alpha-titanium by PBE -> K0 111 GPa [measured: bulk modulus 114 GPa (hcp alpha phase, compression experiment)]
Mo1 Nb1 S2 Se2 (space group P-6m2) by GFN1-xTB (tight binding) -> K0 48 GPa
hexagonal diamond (carbon) by PET-MAD-S 1.6 (machine-learned potential) -> K0 401 GPa [measured: C (diamond, Fd-3m): bulk modulus 444 GPa (295 K)]
C2 Mn6 Pt1 Ru1 (space group P4/mmm) by SevenNet-l3i5 (machine-learned potential) -> K0 179 GPa